How well do first-principles methods describe KPr(SeO4)2 (P21/c)?

Volume: measured: 15.09 Å³/atom (diffraction) | calculated: r²SCAN 15.01 Å³/atom